MgCd2Zn2O5 (R3m) by PET-MAD-S 1.6 (machine-learned potential) → atomic volume 13 A^3/atom
Rh2Cd3AuZn6 (I4mm) by SOGGA → atomic volume 15 A^3/atom
LaSc2Mg3 (P4/mmm) by hybrid DFT (HSE06) → frequency of the lowest Γ-point optical mode (negative values denote imaginary frequencies) 75.77 cm-1
ilmenite-type zinc metastannate (R-3), +1.5% equibiaxial strain in (0001) by SevenNet-l3i5 (machine-learned potential) → strain energy Es 5.253 meV atom⁻¹, average in-plane stress (tensile positive) 4.645 GPa
tungsten (W) (Pm-3n), uniaxial [110] strain of -0.5% by hybrid DFT (HSE06) → atomic volume 16 A^3/atom [experiment: unstrained W (Pm-3n): volume 16.42 Å³/atom (diffraction)]
Nb2W3Ta4 (P-3m1), on the lattice of Nb2W3Mo4 by DFT (r2SCAN) → computed Eg 0.0 eV
Sr2ScBiO6 (I4/m) by r²SCAN+D3(BJ) → effective mass of electrons 0.54 m₀
MgCd3Zn2Se6 (P3m1) by PET-OMat-S (machine-learned potential) → elastic tensor component C44 15.64 GPa, Hill-averaged Poisson ratio 0.333, polycrystalline longitudinal sound velocity 3.806 km/s, transverse sound velocity vt of the polycrystalline aggregate 1.904 km/s, Debye temperature from elastic wave velocities 211.2 K